DFT results

Formula	Symmetry	Functional	Average volume per atom [A^3/atom]	experiment
scandium antimonide	P213	TM	22.9	ScSb (Fm-3m): volume 25.14 Å³/atom (diffraction)
CsRbReO4 (cesium rubidium rhenium oxide)	I-4	CHGNet 0.3.0+D3(BJ) (machine-learned potential)	30.8	-
Hf2ZrFe4Ge4 (hafnium zirconium iron germanide)	Immm	PBEsol	14.7	-
CdAlCl5 (cadmium aluminum chloride)	Immm	TM	24.4	-